Simulation summary

According to rSCAN, a 2D sheet of trigonal platinum disulfide (P$\bar{3}$m1) (3 layers thick) has an E$_{vac}$ − E$_{CBM}$ of 5.03 eV. According to MACE-MPA-0 (machine-learned potential), monoclinic Co$_5$AgPd (P2$_1$/m) has a bulk modulus B$_0$ of 165 GPa. According to PBEsol, a (11$\bar{2}$0)-oriented rhombohedral MgHgSeTe surface (R3m) (4.4 Å thick) has a specific surface energy of 0.24 J/m². According to PET-OMat-S (machine-learned potential), a Sb$_{\mathrm{Mg}}$ center in orthorhombic CaMgF$_4$ (Cmmm) (1 in every 4 substituted) has a substitutional energy of 5.72 eV. According to TPSS, a (100)-oriented orthorhombic RbO surface (Immm) (8.3 Å thick) has an IP of 1.87 eV. When bulk HgSe (F-43m) is measured, the band gap is 0.0 eV (zero-gap material). At the HSE06 level, a (110)-oriented zinc-blende mercury selenide surface (6.5 Å thick) shows a theoretical band-gap energy of 1.42 eV. At the rVV10 level, rhombohedral AlGaF$_6$ (R$\bar{3}$) shows a V/N of 11.3 Å3/atom. According to r2SCAN, the (110) surface of RuNiAl3 (I4mm) (8.6 Å film) has a theoretical band-gap energy of 0.00 eV. According to PBEsol, a (001)-oriented rock-salt calcium sulfide surface (8.5 Å thick) has a ⟨d$_{NN}$⟩ of 2.787 Å, a film thickness t from the outermost nuclear positions of 5.686 Å and a minimum interatomic distance of 2.753 Å. At the GFN1-xTB (tight binding) level, cubic Al$_4$AsP$_3$ (P$\bar{4}$3m) shows a polycrystalline shear modulus in the Voigt-Reuss-Hill approximation of 35.77 GPa, an aggregate Young's modulus Y (VRH) of 91.63 GPa, a highest Γ-point phonon frequency of the simulation cell of 379.9 cm-1, an AlAs–AlP mixing energy (F$\bar{4}$3m endmembers as reference) of -21.68 meV/atom, a VRH Poisson's ratio of 0.281 and a theoretical Vickers hardness (H$_v$, empirical model) of 5.401 GPa. At the PBE level, a (010)-oriented orthorhombic W$_3$MoSi$_8$ surface (Cmmm) (7.9 Å thick) shows a density of states within about 0.2 eV of the Fermi energy of 0.558 states/eV per atom. Experiment gives Al0.75Ga0.25N (alloy, wurtzite, P63mc) a band gap of 5.25 eV (film, 300 K, deep-UV photoluminescence). According to HSE06@PBE, GaAl3N4 (P3m1) has a theoretical E$_g$ (direct) of 4.711 eV. At the revPBE level, a v$_{\mathrm{Ta}}$[0] center (site 1 of 2) in orthorhombic Ta$_2$WMoC$_4$ (Amm2) (supercell size: 24 atoms) shows a density of states within about 0.4 eV of the Fermi energy of 0.422 states/eV per atom. According to LDA, a (10$\bar{1}$0)-oriented α-Na$_2$MgPb surface (17.8 Å thick) has a vacuum work function of 3.16 eV. At the PW91 level, tetragonal TaSe$_4$ (P4/mcc) shows a density of states within about 0.4 eV of the Fermi energy of 0.270 states/eV per atom. According to r2SCAN, a v$_{\mathrm{La}}$[0] center in fcc lanthanum (Fm$\bar{3}$m) (pure-element reservoirs, 36-atom supercell) has an energy of formation of 1.43 eV. According to r2SCAN, a Ga$_{\mathrm{Si}}$ center (next to 4 Ge) in rhombohedral SnGe$_7$Si$_2$ (R3m) (x_Ga = 25%) has a density of states within about 0.4 eV of the Fermi energy of 0.104 states/eV per atom. According to r²SCAN+D3(BJ)-ATM, the (11-20) surface of ferroelectric LiTaO3 (R3c) (7.8 Å film) has a specific surface energy of 1.70 J/m². At the PBEsol level, a (0001)-oriented film of cobalt (~12 Å thick, outermost Co replaced by Pd) shows a ⟨d$_{NN}$⟩ of 2.428 Å, a vertical distance between the top and bottom atoms of 10.39 Å and a first-neighbor distance from a substitutional site to the film's host atoms of 2.639 Å. According to PBE, trigonal Co$_2$RhAl$_3$ (P$\bar{3}$m1) has a V/N of 12.3 Å3/atom. According to rev-vdW-DF2, a 2D sheet of CdI2-type iron(II) bromide (P$\bar{3}$m1) (number of layers: 1) has a density of states within about 0.2 eV of the Fermi energy of 0.953 states/eV per atom, a spin polarization P close to the Fermi level of -100 % and a highest spin magnetic moment among all atomic sites of 3.452 μ_B. According to PBE, a (11$\bar{2}$0)-oriented hexagonal TiRh surface (P$\bar{6}$m2) (7.1 Å thick) has a vacuum work function of 3.95 eV. According to PBE, orthorhombic La$_2$HfTiO$_7$ (Imma) has a V/N of 13.8 Å3/atom. At the r2SCAN level, a v$_{\mathrm{Al}}$[0] center in trigonal InAlN$_2$ (P3m1) (supercell size: 36 atoms) shows an average displacement of first-nearest-neighbor atoms away from the defect site of 0.368 Å and a maximum host-atom displacement Δr$_{max}$ of 0.403 Å.